{"formula": "hexagonal WO3", "sg": "P6/mmm", "observed": "WO3 (P21/c): formation enthalpy -842.9 kJ/mol", "xc": "r2SCAN+rVV10", "formation energy from the elements [eV/atom]": -2.3}
{"formula": "delafossite AuAlO2", "sg": "R-3m, #166", "xc": "MACE-MPA-0 (machine-learned potential)", "cell volume per atom [A^3/atom]": 12}